DFT results

## MgCaGeSiN₄ (I-4), superlattice with a 1 + 1 repeat
PET-OMat-S (machine-learned potential) results
second-order elastic constant C44: 111.7 GPa
maximum phonon frequency at Γ (simulation cell): 803.3 cm⁻¹
Poisson's ratio (Voigt–Reuss–Hill average): 0.277
v_L (polycrystal): 7.525 km s⁻¹
transverse sound velocity v_t of the polycrystalline aggregate: 4.179 km s⁻¹
Debye temperature from elastic wave velocities: 602.7 K

## ScNaS₂ (P3m1)
MACE-MPA-0 (machine-learned potential) results
second-order elastic constant C44: 17.30 GPa
Poisson's ratio (Voigt–Reuss–Hill average): 0.258
v_L (polycrystal): 5.628 km s⁻¹
transverse sound velocity v_t of the polycrystalline aggregate: 3.215 km s⁻¹
Debye temperature from elastic wave velocities: 387.7 K

## Bi₂Eu₂Yb₂O (I4/mmm), superlattice with a 1 + 1 repeat
SevenNet-l3i5 (machine-learned potential) results
second-order elastic constant C44: 11.19 GPa
maximum phonon frequency at Γ (simulation cell): 269.4 cm⁻¹
Poisson's ratio (Voigt–Reuss–Hill average): 0.333
v_L (polycrystal): 2.812 km s⁻¹
transverse sound velocity v_t of the polycrystalline aggregate: 1.408 km s⁻¹
Debye temperature from elastic wave velocities: 155.5 K

## Sc3Bi2Te (P-3m1)
PET-OMAD-S (machine-learned potential) results
second-order elastic constant C44: 56.49 GPa
maximum phonon frequency at Γ (simulation cell): 221.7 cm⁻¹
Poisson's ratio (Voigt–Reuss–Hill average): 0.251
v_L (polycrystal): 3.954 km s⁻¹
transverse sound velocity v_t of the polycrystalline aggregate: 2.279 km s⁻¹
Debye temperature from elastic wave velocities: 255.9 K

## InPtSi (P4/nmm)
SevenNet-l3i5 (machine-learned potential) results
second-order elastic constant C44: 6.37 GPa
maximum phonon frequency at Γ (simulation cell): 273.6 cm⁻¹
Poisson's ratio (Voigt–Reuss–Hill average): 0.436
v_L (polycrystal): 3.373 km s⁻¹
transverse sound velocity v_t of the polycrystalline aggregate: 1.137 km s⁻¹
Debye temperature from elastic wave velocities: 143.6 K

## Cd₅ZnSeSTe₄ (P3m1), superlattice with a 1 + 1 repeat
Stillinger-Weber (force field) results
second-order elastic constant C44: 22.39 GPa
maximum phonon frequency at Γ (simulation cell): 339.8 cm⁻¹
Poisson's ratio (Voigt–Reuss–Hill average): 0.289
v_L (polycrystal): 3.774 km s⁻¹
transverse sound velocity v_t of the polycrystalline aggregate: 2.057 km s⁻¹
Debye temperature from elastic wave velocities: 219.1 K

## ZrHfGe₂Se₈ (I-4)
PET-OMAD-S (machine-learned potential) results
second-order elastic constant C44: 24.07 GPa
maximum phonon frequency at Γ (simulation cell): 251.1 cm⁻¹
Poisson's ratio (Voigt–Reuss–Hill average): 0.338
v_L (polycrystal): 4.292 km s⁻¹
transverse sound velocity v_t of the polycrystalline aggregate: 2.122 km s⁻¹
Debye temperature from elastic wave velocities: 252.0 K

## IrRh2Ga3 (P4/mmm)
PET-OMat-S (machine-learned potential) results
second-order elastic constant C44: 69.10 GPa
Poisson's ratio (Voigt–Reuss–Hill average): 0.362
v_L (polycrystal): 4.701 km s⁻¹
transverse sound velocity v_t of the polycrystalline aggregate: 2.185 km s⁻¹
Debye temperature from elastic wave velocities: 303.1 K

## TiNbMoRu4Ag (P4/mmm), 1 + 1 superlattice
PET-MAD-S 1.6 (machine-learned potential) results
second-order elastic constant C44: 88.54 GPa
maximum phonon frequency at Γ (simulation cell): 304.4 cm⁻¹
Poisson's ratio (Voigt–Reuss–Hill average): 0.308
v_L (polycrystal): 5.562 km s⁻¹
transverse sound velocity v_t of the polycrystalline aggregate: 2.930 km s⁻¹
Debye temperature from elastic wave velocities: 395.0 K

## Zn₂RbCsP₂ (P-3m1)
PET-OMat-S (machine-learned potential) results
second-order elastic constant C44: 11.33 GPa
Poisson's ratio (Voigt–Reuss–Hill average): 0.239
v_L (polycrystal): 3.898 km s⁻¹
transverse sound velocity v_t of the polycrystalline aggregate: 2.283 km s⁻¹
Debye temperature from elastic wave velocities: 247.9 K

## Ga₇MgCaSr (P-4m2), superlattice with a 2 + 2 repeat
PET-OMat-S (machine-learned potential) results
second-order elastic constant C44: 22.13 GPa
Poisson's ratio (Voigt–Reuss–Hill average): 0.279
v_L (polycrystal): 4.005 km s⁻¹
transverse sound velocity v_t of the polycrystalline aggregate: 2.218 km s⁻¹
Debye temperature from elastic wave velocities: 263.6 K

## Ni₄Fe (I4/m)
MEAM (force field) results
second-order elastic constant C44: 114.5 GPa
maximum phonon frequency at Γ (simulation cell): 281.1 cm⁻¹
Poisson's ratio (Voigt–Reuss–Hill average): 0.300
v_L (polycrystal): 5.824 km s⁻¹
transverse sound velocity v_t of the polycrystalline aggregate: 3.115 km s⁻¹
Debye temperature from elastic wave velocities: 463.0 K

## Ru₂BC (P-6m2), superlattice with a 1 + 1 repeat
MACE-MPA-0 (machine-learned potential) results
second-order elastic constant C44: 105.9 GPa
Poisson's ratio (Voigt–Reuss–Hill average): 0.337
v_L (polycrystal): 7.897 km s⁻¹
transverse sound velocity v_t of the polycrystalline aggregate: 3.919 km s⁻¹
Debye temperature from elastic wave velocities: 609.9 K

## wurtzite cadmium sulphide
PBEsol results
second-order elastic constant C44: 15.00 GPa
Poisson's ratio (Voigt–Reuss–Hill average): 0.371
v_L (polycrystal): 4.187 km s⁻¹
transverse sound velocity v_t of the polycrystalline aggregate: 1.893 km s⁻¹
Debye temperature from elastic wave velocities: 217.9 K
experiment: C44 14.58 GPa (wurtzite, single crystal, 300 K, adiabatic), Poisson's ratio 0.364 (isotropic average of measured elastic constants), longitudinal speed of sound 4500 m/s (hexagonal, point group 6mm, single crystal, extensional mode), transverse speed of sound 1800 m/s (hexagonal, point group 6mm, single crystal, shear mode), Debye temperature 219.32 K (wurtzite, from elastic constants)

## LuYH₂ClI₃ (P3m1), superlattice with a 1 + 1 repeat
MACE-MPA-0+D3(BJ) (machine-learned potential) results
second-order elastic constant C44: 9.56 GPa
maximum phonon frequency at Γ (simulation cell): 1032 cm⁻¹
Poisson's ratio (Voigt–Reuss–Hill average): 0.224

## CoWTiNb (P4mm)
PET-OMat-S (machine-learned potential) results
second-order elastic constant C44: 45.32 GPa
maximum phonon frequency at Γ (simulation cell): 293.6 cm⁻¹
Poisson's ratio (Voigt–Reuss–Hill average): 0.359
v_L (polycrystal): 4.992 km s⁻¹
transverse sound velocity v_t of the polycrystalline aggregate: 2.339 km s⁻¹
Debye temperature from elastic wave velocities: 315.8 K

## MoWP₂Br₂ (P3m1)
SevenNet-0+D3(BJ) (machine-learned potential) results
remark: doubtful: it relaxed to a cell whose proportions differ from the given one's by over 8%
second-order elastic constant C44: 5.93 GPa
maximum phonon frequency at Γ (simulation cell): 475.0 cm⁻¹
Poisson's ratio (Voigt–Reuss–Hill average): 0.367

## Pb₂Ir₃Co₃Ca₄ (R-3m), superlattice with a 1 + 1 repeat
MACE-MPA-0 (machine-learned potential) results
second-order elastic constant C44: 30.48 GPa
Poisson's ratio (Voigt–Reuss–Hill average): 0.335
v_L (polycrystal): 3.803 km s⁻¹
transverse sound velocity v_t of the polycrystalline aggregate: 1.895 km s⁻¹
Debye temperature from elastic wave velocities: 235.3 K

## Sc4CoZnAlGa (R-3m), 2 + 2 superlattice
SevenNet-0 (machine-learned potential) results
second-order elastic constant C44: 17.33 GPa
Poisson's ratio (Voigt–Reuss–Hill average): 0.384
v_L (polycrystal): 4.743 km s⁻¹
transverse sound velocity v_t of the polycrystalline aggregate: 2.060 km s⁻¹
Debye temperature from elastic wave velocities: 264.1 K

## FeCu₃Se₄ (P-43m)
r2SCAN results
second-order elastic constant C44: 17.32 GPa
highest spin magnetic moment among all atomic sites: 3.145 μ_B
orbital magnetic moment μ_L of the most magnetic species: 0.059 μ_B
Poisson's ratio (Voigt–Reuss–Hill average): 0.282
v_L (polycrystal): 3.239 km s⁻¹
transverse sound velocity v_t of the polycrystalline aggregate: 1.784 km s⁻¹

## Ni₃Cu₃Ta₂ (P-6m2)
EAM (force field) results
second-order elastic constant C44: 53.18 GPa
maximum phonon frequency at Γ (simulation cell): 282.4 cm⁻¹
Poisson's ratio (Voigt–Reuss–Hill average): 0.340
v_L (polycrystal): 4.901 km s⁻¹
transverse sound velocity v_t of the polycrystalline aggregate: 2.411 km s⁻¹
Debye temperature from elastic wave velocities: 350.2 K

## ordered ScTe₀.₅Se₀.₅ (R3m)
PET-OMAD-S (machine-learned potential) results
second-order elastic constant C44: 61.37 GPa
maximum phonon frequency at Γ (simulation cell): 258.5 cm⁻¹
Poisson's ratio (Voigt–Reuss–Hill average): 0.245
v_L (polycrystal): 5.000 km s⁻¹
transverse sound velocity v_t of the polycrystalline aggregate: 2.905 km s⁻¹
Debye temperature from elastic wave velocities: 343.2 K

## Zr₆CN₂ (P-31m)
MACE-MPA-0 (machine-learned potential) results
second-order elastic constant C44: 45.09 GPa
Poisson's ratio (Voigt–Reuss–Hill average): 0.284
v_L (polycrystal): 5.812 km s⁻¹
transverse sound velocity v_t of the polycrystalline aggregate: 3.192 km s⁻¹
Debye temperature from elastic wave velocities: 414.9 K

## Ta2WFe (P4/mmm)
EAM (force field) results
second-order elastic constant C44: 93.12 GPa
maximum phonon frequency at Γ (simulation cell): 213.9 cm⁻¹
Poisson's ratio (Voigt–Reuss–Hill average): 0.318
v_L (polycrystal): 4.202 km s⁻¹
transverse sound velocity v_t of the polycrystalline aggregate: 2.172 km s⁻¹
Debye temperature from elastic wave velocities: 291.0 K